Simulation summary

When Na$_4$WO$_2$N$_2$ (P$\bar{1}$, No. 2) is calculated with r²SCAN, the theoretical electronic band gap is 2.50 eV.
When Pd$_2$Pt$_3$Ga (C2/m, No. 12) is calculated with r²SCAN, the reflectivity (450 nm) is 60 %, the reflectivity (550 nm) is 66 %, the reflectivity (633 nm) is 69 % and the reflectivity (650 nm) is 70 %.
We ran r²SCAN on VMo$_2$Al (P4$_2$/mmc, No. 131) and found that its average volume of vanadium atoms by Bader partitioning is 12.1 Å^3, its average volume of molybdenum atoms by Bader partitioning is 18.3 Å^3 and its average volume of aluminum atoms by Bader partitioning is 9.9 Å^3.
We ran r²SCAN on GaNbO$_4$ (I4$_1$md, No. 109) and found that its B/G is 2.28, its longitudinal sound velocity is 7.81 km s⁻¹, its shear sound velocity is 4.11 km s⁻¹, its average sound velocity is 4.59 km s⁻¹, its Debye temperature (Θ$_D$) is 617 K and its glass limit of κ$_{lat}$ is 1.8 W m-1 K-1.
We ran r2SCAN + SOC on La$_2$ScInO$_6$ (P2$_1$/c, No. 14) and found that its VB spin splitting is 0.00 meV, its valence-band spin-splitting constant is 0.00 eV Å, its conduction-band spin splitting is 0.00 meV and its spin-splitting coefficient α$_{CB}$ is 0.00 eV Å.
We ran r²SCAN on Sr$_6$MgCu$_2$ (Immm, No. 71) and found that its shortest Cu–Cu bond length is 2.48 Å, its first-neighbor distance r(Sr–Cu) is 3.14 Å, its first-neighbor distance r(Mg–Cu) is 3.50 Å and its first-neighbor distance r(Sr–Mg) is 3.54 Å.
We ran HSE06 on Cs$_2$MnVS$_4$ (Fddd, No. 70) and found that its theoretical electronic band gap is 1.92 eV.
We ran r²SCAN on CaMg2In (Pmmn) and found that its Ca-site V$_{zz}$ is 0.37 ×10²¹ V/m², its EFG asymmetry parameter η at the Ca site is 0.17, its magnitude of C$_Q$(Ca) is 0.365 MHz, its frequency of the uppermost Ca NQR line is 0.078 MHz, its Mg-site V$_{zz}$ is 0.81 ×10²¹ V/m² and its EFG asymmetry parameter η at the Mg site is 0.01.
When Zr3Nb2Ge3 (P63/mcm) is calculated with r²SCAN, the imaginary part of the interband dielectric function at 3 eV is 14 and the imaginary part of the interband dielectric function at 5 eV is 12.
When YZr$_2$Al$_2$ (P4/mbm, No. 127) is calculated with r²SCAN, the C$_{abs}$/V of a small sphere in water (400–700 nm) is 17 μm²/μm³ and the C$_{abs}$/V of a small sphere in water (700–1350 nm) is 7.2 μm²/μm³.
When RhAl$_2$ (Fd$\bar{3}$m, No. 227) is calculated with r²SCAN, the CIE L* is 79, the a* coordinate in CIELAB color space is 0.00, the b* (CIELAB color) is 2 and the C* value in CIELAB color space is 2.
We ran r2SCAN+rVV10 shifted to the HSE06 gap on C$_6$H$_{16}$Br$_4$N$_2$Pb (P2$_1$/c, No. 14) and found that its long-wavelength index of refraction is 1.82, its high-frequency dielectric constant is 3.30, its RI at 589 nm is 1.88, its static electronic birefringence is 0.045, its refractive-index anisotropy at 589 nm is 0.062 and its Abbe number (ν$_d$) is 17.
We ran r²SCAN on Cu$_3$Ag (P4/mmm, No. 123) and found that its shortest Cu–Cu bond length is 2.48 Å and its shortest Ag–Ag bond length is 2.72 Å.
We ran r²SCAN on Na$_2$Cu$_4$S$_3$ (C2/m, No. 12) and found that its effective mass of electrons is 0.46 m0.
We ran HSE06 on Rb$_3$IrF$_6$ (C2/m, No. 12) and found that its theoretical electronic band gap is 4.64 eV.
We ran r²SCAN on Sr(OH)F (Pmn2$_1$, No. 31) and found that its first-neighbor distance r(O–H) is 0.97 Å, its first-neighbor distance r(H–F) is 1.89 Å and its first-neighbor distance r(Sr–F) is 2.47 Å.
When Cs$_2$CuAs (Cmcm, No. 63) is calculated with r2SCAN+rVV10, the energy offset between the first and second valence bands is 0.58 eV.
When Sc2S3 (P-1) is calculated with r²SCAN, the single-crystal elastic constant C24 is 0.2 GPa, the single-crystal elastic constant C25 is 2.7 GPa, the single-crystal elastic constant C26 is -0.5 GPa, the single-crystal elastic constant C34 is 0.2 GPa, the single-crystal elastic constant C35 is -0.1 GPa and the single-crystal elastic constant C36 is 0.2 GPa.
We ran r²SCAN on Hf$_3$Ni$_2$PtZn$_3$ (P$\bar{6}$2m, No. 189) and found that its C$_{abs}$/V of a small sphere in water (400–700 nm) is 13 μm²/μm³ and its C$_{abs}$/V of a small sphere in water (700–1350 nm) is 7.5 μm²/μm³.
We ran r²SCAN on LiMg$_2$TcN$_4$ (Pmn2$_1$, No. 31) and found that its energy offset between the first and second valence bands is 0.00 eV.
When SrMg$_3$Zn (P2$_1$/m, No. 11) is calculated with r²SCAN, the ω$_p$ is 3.94 eV, the RMS Fermi velocity is 5.65 ×10⁵ m/s, the ρλ is 19.8 ×10⁻¹⁶ Ω m², the lowest plasma frequency ω$_p$ is 3.49 eV, the largest intraband plasma frequency is 4.29 eV and the product of resistivity and electron mean free path along the most favourable axis is 17.6 ×10⁻¹⁶ Ω m².
We ran HSE06 on CaSbO2I (Cmcm) and found that its theoretical lowest direct bandgap is 4.06 eV, its theoretical band gap including spin-orbit coupling is 3.50 eV and its theoretical lowest direct energy gap with spin–orbit effects is 4.00 eV.
When Zr$_2$Cr$_2$Mn$_{15}$ (Cm, No. 8) is calculated with r²SCAN, the formation energy from the elements is 0.03 eV/atom.
When Tb$_4$CoCd (F$\bar{4}$3m, No. 216) is calculated with r²SCAN, the CIE L* is 79, the a* coordinate in CIELAB color space is -1, the b* (CIELAB color) is -5 and the C* value in CIELAB color space is 5.
When YCu$_5$Zn$_7$ (Imm2, No. 44) is calculated with r²SCAN, the unscreened intraband plasma energy is 4.85 eV, the unscreened plasma energy (minimum over polarisation directions) is 4.72 eV, the lowest-energy plasmon is 12.93 eV, the plasmonic quality factor −ε$_1$/ε$_2$ at 633 nm is 1.1, the solar absorptance at zero transmittance is 25 % and the VLT (10 nm film) is 31 %.
We ran r²SCAN on Ba$_2$NiH$_6$ (Cmce, No. 64) and found that its effective mass of electrons is 0.66 m0.
We ran r2SCAN+rVV10 on Fr$_2$CuO$_2$ (I4/mmm, No. 139) and found that its VLT (10 nm film) is 97 %, its width of the hyperbolic frequency range is 0.67 eV and its average interband ε₂ between 800 and 2500 nm is 0.34.
We ran HSE06 on ordered Sb$_2$Se$_{1.5}$S$_{1.5}$ (P2$_1$/m, No. 11) and found that its theoretical lowest direct bandgap is 1.64 eV, its theoretical band gap including spin-orbit coupling is 1.48 eV and its theoretical lowest direct energy gap with spin–orbit effects is 1.59 eV. Measurements on Sb2Se1.5S1.5 (alloy, Pnma) find a band gap of 1.33 eV (nanostructure, optical absorption).
We ran r²SCAN on Sr$_3$Mg$_8$Zn (R3m, No. 160) and found that its mass per unit volume is 2.49 g/cm³.
When Mn4P6N12S (I-43m) is calculated with r²SCAN, the bandgap pressure coefficient α$_P$ is -21.5 meV/GPa, the theoretical band-gap deformation potential dE_g/d ln V is 3.30 eV, the theoretical direct-gap volume deformation potential a$_V$ is 3.30 eV, the logarithmic derivative of the magnetic moment with respect to volume is 0.15 and the modulus of hydrostatic compression is 154 GPa.
We ran r²SCAN on LiHgPuO$_5$ (C2/c, No. 15) and found that its magnetization M is 0.00 μB/atom.
We ran r²SCAN on La$_2$CrPt$_3$As$_4$ (P$\bar{4}$m2, No. 115) and found that its formation energy from the elements is -0.98 eV/atom.